Simulation summary

## TaW2Re in F-43m, #216
PBEsol results
volume: 15.8 Å³/atom

## BiSb in R3m, #160
PBEsol results
volume: 32.1 Å³/atom

## Fe3Ni2 in C2/m, #12, uniaxial strain ε = -1.5% along [001]
PET-OMat-S (machine-learned potential) results
volume: 11.3 Å³/atom

## KFe2As2 in I4/mmm, #139
SCAN results
remark: doubtful: it relaxed to a cell whose proportions differ from the given one's by over 8%
volume: 19.3 Å³/atom

## AgTaNbMo3 in Cmm2, #35
LDA results
volume: 15.9 Å³/atom

## L10 CuNi, uniaxial strain ε = +1% along [100]
PBEsol results
volume: 10.8 Å³/atom

## Ti2CN in P4/mmm, +3% biaxial strain in the (001) plane
MACE-MPA-0 (machine-learned potential) results
volume: 10.3 Å³/atom

## ZrSiO4 in F-43m, #216
PBEsol results
volume: 23.3 Å³/atom
expt.: ZrSiO4 (I41/amd): volume = 10.99 Å³/atom (diffraction)